DFT results

Q: What does r²SCAN+rVV10 give for B₂₈O₄₁Cl₂ (C2)?
A: The mean atomic volume is 10.0 Å³/atom.

Q: What does DFT-r2SCAN give for LuAuSn (P6₃mc)?
A: The ρ_calc is 11.54 g cm⁻³, the energy relative to competing phases is 56 meV/atom, the cohesive energy E_c is 4.50 eV/atom and the DOS(E_F) is 0.08 per eV per atom.

Task: estimate the DFT-r2SCAN result for Y4Zn3Sn4 (R3m) (no spin).
Answer: bulk modulus K 68 GPa

Q: What does r²SCAN+U fit to orders give for tavorite vanadium fluorophosphate?
A: The magnon band width W_mag (fit to spin configurations) is 12 meV, the Curie–Weiss temperature Θ_CW from exchange parameters fitted to magnetic orderings is 13 K and the spin-wave stiffness D from energy mapping is 15 meV Å².

Task: estimate the DFT-r2SCAN result for RbSrBi (Pnma).
Answer: ΔE_f -0.88 eV/atom

Q: What does DFT-r2SCAN give for Tc₃Rh (Pmmn)?
A: The energy relative to competing phases is 24 meV/atom and the DOS(E_F) is 0.84 per eV per atom.

Q: What does DFT-PBE give for vacancy-ordered double perovskite rubidium hexabromoplatinate (Fm-3m)?
A: The ρ_calc is 4.52 g cm⁻³, the energy relative to competing phases is -100 meV/atom and the cohesive energy E_c is 2.74 eV/atom.

Task: estimate the DFT-r2SCAN result for NaLi₂AlH₆ (P2₁/c).
Answer: ρ_calc 1.23 g cm⁻³, energy relative to competing phases 24 meV/atom and cohesive energy E_c 2.48 eV/atom

Task: estimate the r²SCAN+rVV10 result for LiAgO2 (Imm2).
Answer: mean atomic volume 12.1 Å³/atom

Task: estimate the an optimally tuned hybrid (PBE-based) result for Tl₂HgZnF₆ (R-3).
Answer: tuned short-range exact-exchange mixing parameter 61.2 % and quadratic spread of the Wannier function used to tune the functional 1.85 Å²

Q: What does DFT-r2SCAN give for Ti₃Os₂Ir (P-3m1)?
A: The mean atomic volume is 14.6 Å³/atom.

Task: estimate the DFT-r2SCAN result for lanthanum yttrium oxide (LaYO₃) (P2₁/m).
Answer: mean atomic volume 14.9 Å³/atom

Q: What does DFT-r2SCAN give for Ti₂SBr₂ (C2/m)?
A: The net spin moment is 0.00 μ_B/atom.

Q: What does DFT-r2SCAN give for Rh₅Be₄Si (R-3m)?
A: The mean atomic volume is 10.9 Å³/atom.

Task: estimate the DFT-r2SCAN result for Sr₃Cr₂W₂O₁₂ (P-4m2).
Answer: largest site-resolved magnetic moment 2.28 μ_B, saturation magnetisation μ_0M_s 0.00 T and lowest energy among non-FM spin configurations, referenced to FM -53 meV per magnetic atom

Q: What does r²SCAN+rVV10 give for AgCo₂GaSe₄ (Pmn2₁)?
A: The net spin moment is 0.00 μ_B/atom.

Q: What does DFT-r2SCAN give for LiCaPO4 (P31c)?
A: The mean atomic volume is 11.6 Å³/atom.
Measurements on it find a volume of 11.63 Å³/atom (diffraction).

Q: What does r²SCAN+U+rVV10 give for MnTcBr₆ (Imm2)?
A: The ΔE_f is -0.78 eV/atom.

Task: estimate the r²SCAN+rVV10 result for LiHCO₃·H₂O (Pc).
Answer: ρ_calc 1.93 g cm⁻³, energy relative to competing phases 14 meV/atom and cohesive energy E_c 4.53 eV/atom

Q: What does DFT-r2SCAN give for CeHgF6 (P21/m) (no spin)?
A: The ρ_calc is 7.19 g cm⁻³ and the cohesive energy E_c is 4.31 eV/atom.

Task: estimate the DFT-PBE result for NdMo₂SiC (Cmcm).
Answer: modulus of rigidity 67 GPa and Young's modulus of elasticity 177 GPa

Q: What does DFT-PBEsol give for Sc2CoIn (P4/mmm) (remark: the magnetic order is undecided)?
A: The net spin moment is 0.12 μ_B/atom.

Q: What does DFT-r2SCAN give for RuOsTe₄ (P2₁/c)?
A: The ρ_calc is 9.97 g cm⁻³, the energy relative to competing phases is 13 meV/atom and the cohesive energy E_c is 4.17 eV/atom.

Task: estimate the DFT-HSE06 result for lutetium tellurate (Lu₂TeO₆) (P312).
Answer: theoretical smallest direct gap 4.60 eV and ρ_calc 8.04 g cm⁻³

Task: estimate the DFT-HSE06 result for Li₃LuO₃ (Pm-3m).
Answer: theoretical E_g 3.10 eV

Q: What does r²SCAN+rVV10 give for lanarkite-type Pb₂O(SeO₄)?
A: The net spin moment is 0.00 μ_B/atom.

Task: estimate the DFT-HSE06 result for barium hexafluorostannate (BaSnF₆) (R-3).
Answer: theoretical E_g 7.85 eV

Task: estimate the r²SCAN+U result for Mn₃O₄(OH)₂ (C2).
Answer: mean atomic volume 8.7 Å³/atom

Task: estimate the DFT-r2SCAN result for Hf₂Zr (Pmma).
Answer: mean atomic volume 22.3 Å³/atom

Task: estimate the self-consistent phonons (a learned potential corrected by PBEsol, on DFT's structure as the potential relaxed it when warm) result for YWN₃ (Ama2) (temperature: 300).
Answer: lowest static phonon frequency in the superlattice at room temperature (SCPH, PBEsol-corrected potential) 65 cm⁻¹, static SCPH frequency of the lowest cell-doubling mode at room temperature with a PBEsol-corrected potential 65 cm⁻¹, static frequency of the lowest zone-center optical phonon at room temperature (SCPH, PBEsol-corrected potential) 101 cm⁻¹, degree of anharmonicity at room temperature from SCPH with a PBEsol-corrected machine-learning potential 0.19, V(300 K) from SCPH with a PBEsol-corrected MLIP 11.82 Å³/atom and lattice vibrational contribution to the free energy at room temperature within SCPH on a PBEsol-corrected potential 46.7 meV/atom

Task: estimate the DFT-r2SCAN result for NaBiCd₂F₈ (I4/mmm).
Answer: ρ_calc 6.23 g cm⁻³, energy relative to competing phases -3 meV/atom and cohesive energy E_c 3.67 eV/atom

Task: estimate the DFT-r2SCAN result for Li₂NiAl₂O₅ (Cm).
Answer: ρ_calc 4.21 g cm⁻³, energy relative to competing phases 32 meV/atom and cohesive energy E_c 5.50 eV/atom